DFT results

| formula | symmetry | case | theory | volume [Å³ per atom] | measured |
|---|---|---|---|---|---|
| monoclinic Al2BaO6Ti | No. 11 | - | MACE-MPA-0 (machine-learned potential) | 14.1 | - |
| monoclinic AlGa3N4 | No. 6 | -1.5% biaxial strain in the (001) plane | GFN1-xTB (tight binding) | 12.5 | - |
| rhombohedral B2NSb | No. 160 | - | GGA-PBE | 12.5 | - |
| orthorhombic Al3N7Sc4 | No. 71 | +2.4% biaxial strain in the (001) plane | GGA-PBEsol | 10.4 | - |
| Sn3SiSe8 | P-3m1 | - | PBE+D3(BJ) | 24.4 | - |
| tetragonal Ag3Mn2Pd3 | No. 107 | - | GGA-PBE | 16.1 | - |
| Zr2TiC3 | P-3m1 | - | GGA-PBE | 12.1 | - |
| SnSiGeO6 | P1 | +0.8% biaxial strain in the (010) plane | GGA-PBEsol | 14.5 | - |
| rhombohedral Al2LuO6Y | No. 155 | at 1.5 GPa | MACE-MPA-0 (machine-learned potential) | 10.1 | - |
| orthorhombic HfO6PbSr2 | No. 38 | - | MACE-MPA-0 (machine-learned potential) | 15.1 | - |
| rock salt sodium bromide | No. 225 | - | SCAN | 26.0 | volume 26.65 Å³/atom (305 K, diffraction) |
| TlAuP2 | R3m | - | GGA-PBEsol | 23.6 | - |
| monoclinic CGePb2 | No. 8 | - | r²SCAN | 24.4 | - |
| orthorhombic CaSi2Zr | No. 38 | +2% biaxial strain in the (001) plane | r²SCAN | 20.6 | - |
| monoclinic As2Mg3NiO9 | No. 12 | - | PBE+U | 12.4 | - |
| monoclinic GeN8Si5 | No. 6 | - | PET-OMAD-S (machine-learned potential) | 10.8 | - |